Experimentally, Pd3Zr (P63/mmc) has a volume of 15.74 Å³/atom (diffraction). D024 Pd3Zr was studied in DFT-r2SCAN, where its mean atomic volume equals 16.0 Å³ per atom.
Within DFT-r2SCAN, Ni12Si3Ti [Im-3m] is found to have a mean atomic volume of 10.6 Å³ per atom.
Within DFT-PBE, CuH3Na2 [P-62m] is found to have a mean atomic volume of 12.4 Å³ per atom.
C8Pb2Zr9 [R-3m] was studied in DFT-r2SCAN, where its mean atomic volume equals 15.1 Å³ per atom.
NbS3 (niobium trisulfide) [P21/m] was studied in optB86b-vdW, where its mean atomic volume equals 18.1 Å³ per atom.
IrGeAs [Pmn21] was studied in DFT-r2SCAN, where its mean atomic volume equals 17.1 Å³ per atom.
Within r²SCAN+rVV10, N2SeTi2 [P-3m1] (no spin) is found to have a mean atomic volume of 12.7 Å³ per atom.
Measurements on CaMgSi2O6 (C2/c) find a volume of 10.98 Å³/atom (diffraction). Within DFT-r2SCAN, CaMgSi2O6 (calcium magnesium metasilicate) [P1] is found to have a mean atomic volume of 12.1 Å³ per atom.
AcPdY2 [Pnma] was studied in DFT-r2SCAN, where its mean atomic volume equals 31.3 Å³ per atom.
Experimentally, ZnSnF6 (R-3) has a volume of 13.55 Å³/atom (diffraction). Within PBE0, ZnSnF6 (zinc hexafluorostannate) [R-3] is found to have a mean atomic volume of 14.5 Å³ per atom.
PaTe [Pm-3m] was studied in r²SCAN+rVV10, where its mean atomic volume equals 26.6 Å³ per atom.
Within DFT-r2SCAN, Ca(PF6)Cl [P-1] is found to have a mean atomic volume of 14.9 Å³ per atom.
Within rev-vdW-DF2, ThW2O8 [P-3m1] is found to have a mean atomic volume of 16.3 Å³ per atom.
Within DFT-r2SCAN, BiMg2Pt2Sb [I-42d] is found to have a mean atomic volume of 21.7 Å³ per atom.
Within BEEF-vdW, Cs3TlV2O6F2 [P-3m1] is found to have a mean atomic volume of 23.6 Å³ per atom.
BeLa4Ni [Amm2] was studied in DFT-r2SCAN, where its mean atomic volume equals 29.0 Å³ per atom.
Within DFT-r2SCAN, CrNiSi2 [P21] is found to have a mean atomic volume of 11.4 Å³ per atom.
Measurements on TiSi2 (Fddd) find a volume of 14.14 Å³/atom (diffraction). Within DFT-PBE, C49 titanium disilicide [Cmcm] is found to have a mean atomic volume of 14.3 Å³ per atom.
Within r²SCAN+rVV10, BrNZn2 [Pna21] is found to have a mean atomic volume of 17.6 Å³ per atom.
Within DFT-r2SCAN, BaO5Zn4 [Cmmm] is found to have a mean atomic volume of 12.5 Å³ per atom.
Within DFT-r2SCAN, B2Ir2Lu [Fddd] is found to have a mean atomic volume of 14.3 Å³ per atom.
Lu2Os [I4/mcm] was studied in DFT-PBE, where its mean atomic volume equals 22.9 Å³ per atom.
Cl3CsLi2 [I4/mmm] was studied in r²SCAN+rVV10, where its mean atomic volume equals 23.5 Å³ per atom.
When BaGaLaO4 (P212121) is measured, the volume is 15.42 Å³/atom (diffraction). BaGaLaO4 [P212121] was studied in DFT-r2SCAN, where its mean atomic volume equals 15.3 Å³ per atom.